First-principles data

Mg2BiSbN4 (space group I-4m2) by PBE+D3(BJ) → volume 12 Å³ per atom
AlGa3InP2As3 (space group No. 8) by r2SCAN meta-GGA → volume 23 Å³ per atom
B1 indium(III) nitride by DFT (PBE) → volume 13 Å³ per atom; vs observed: InN (P63mc): volume = 15.39 Å³/atom (diffraction)
GaAl3As2Sb2 (space group No. 25) by PBE+D3(BJ) → volume 26 Å³ per atom